Computed values

Within HSE06+BSE, BTe in Fmm2 ([010], [100] shear strain component = +3.38%) is found to have a refractive index at 589 nm with excitons of 3.337.
wolframite-type GaTaO4 in P2/c (biaxially strained by +1% in the (010) plane) was studied in HSE06+BSE, where its refractive index at 589 nm with excitons equals 2.268.
Within G0W0+BSE, CsCl-type CsBr (biaxially strained by -2.4% in the (110) plane) is found to have a refractive index at 589 nm with excitons of 1.784. When unstrained CsBr (Pm-3m) is measured, the refractive index is 1.6984.
Mg2GeO4 in I4/mmm (at 16 GPa) was studied in HSE06+BSE, where its refractive index at 589 nm with excitons equals 1.850. Experiment gives Mg2GeO4 (Fd-3m) at ambient pressure a refractive index of 1.769 (powder, at 589 nm, grain immersion in white light).